First-principles data

According to HSE06 hybrid DFT, neutral antisite rhodium on the cobalt sublattice (Rh_Co) in CoRhY2C (P4/mmm, No. 123) (periodic cell with 30 atoms) has a density of states within about 0.4 eV of the Fermi level of 0.388 states/eV per atom.
According to r2SCAN+SOC, Hf substituting for Y in YPdZn4 (F-43m) (1 in 4) (remark: doubtful: the cells may differ in a second way, such as a distortion that only some of them made, so their differences needn't come from the stated change) has a density of states within about 0.4 eV of the Fermi level of 0.535 states/eV per atom.
At the r2SCAN-L level, RhTa (Pmma, No. 51) shows a density of states within about 0.4 eV of the Fermi level of 0.831 states/eV per atom.
At the HSEsol level, a neutral Ti vacancy (site 2 of 4) in Ti4Nb3 (P21/m) (28-atom cell) shows a density of states within about 0.4 eV of the Fermi level of 0.957 states/eV per atom.
At the HSE06 hybrid DFT level, BiRh2MgO6 (R3, No. 146) shows a density of states within about 0.4 eV of the Fermi level of 0.239 states/eV per atom.
According to r2SCAN+SOC, an indium-on-aluminum substitution (In_Al) (14-fold site) in Al2Ni4TiSc (P4/mmm, No. 123) (1 out of 8) has a density of states within about 0.4 eV of the Fermi level of 0.637 states/eV per atom.
At the v2-sregTM level, gamma′-Ni3Al (Pm-3m) shows a density of states within about 0.4 eV of the Fermi level of 0.703 states/eV per atom, a spin polarisation near the Fermi level of -39.36 % and a largest spin moment on one atom of 0.302 μB. When it is measured, the ordered moment is 0.075 μB (cubic Cu3Au type (L1_2), for Ni, magnetisation).
At the HISS level, Bi substituting for Pt in L12 Fe3Pt (Pm-3m) (1 in 8) (remark: doubtful: the cells may be in different spin or electronic states, so their differences needn't come from the stated change) shows a density of states within about 0.4 eV of the Fermi level of 0.217 states/eV per atom, a spin polarisation near the Fermi level of -8.79 %, a net spin moment of the cell of 77.16 μB and a largest spin moment on one atom of 3.322 μB.
At the r2SCAN+rVV10 level, Pb2CoLaSi (Fmm2, No. 42) shows a density of states within about 0.4 eV of the Fermi level of 0.383 states/eV per atom.
According to HSE06 hybrid DFT, a neutral titanium-site vacancy (V_Ti) (next to 8 Ti) in IrTi3 (Fm-3m, No. 225) (periodic cell with 32 atoms) has a density of states within about 0.4 eV of the Fermi level of 1.091 states/eV per atom.
At the vdW-DF3-opt2 level, Rh3IrCr12 (Fm-3, No. 202) shows a density of states within about 0.4 eV of the Fermi level of 1.419 states/eV per atom.
At the GGA-PBEsol level, Ag4Pd10NbTa (Cmmm, No. 65) shows a density of states within about 0.4 eV of the Fermi level of 0.462 states/eV per atom, a shear modulus (Hill average) of 70.00 GPa, a Young's modulus (Hill average) of 186.1 GPa, a highest zone-centre vibration of the computed cell of 227.4 cm⁻¹, an energy of mixing from NbPd5Ag2 and TaPd5Ag2 in the I4/mmm structure of -0.078 meV/atom and a Poisson's ratio (Hill average) of 0.329.
According to GGA-PBEsol, a neutral calcium-site vacancy (V_Ca) in Ag2CaSr2 (P4/mbm, No. 127) (periodic cell with 30 atoms) has a density of states within about 0.4 eV of the Fermi level of 0.653 states/eV per atom.
At the r2SCAN meta-GGA level, neutral antisite yttrium on the palladium sublattice (Y_Pd) (site 1 of 3) in Ga3Pd4Y2Ge (P-4m2, No. 115) (periodic cell with 30 atoms) shows a density of states within about 0.4 eV of the Fermi level of 0.464 states/eV per atom.
At the optPBE-vdW level, Ag2GeSbS4 (Pmn21, No. 31) shows a density of states within about 0.4 eV of the Fermi level of 0.134 states/eV per atom.
At the HISS level, a neutral Nb-on-K antisite (site 2 of 2) in K3TiNb2O9 (P-3m1) (30-atom cell) shows a density of states within about 0.4 eV of the Fermi level of 0.000 states/eV per atom.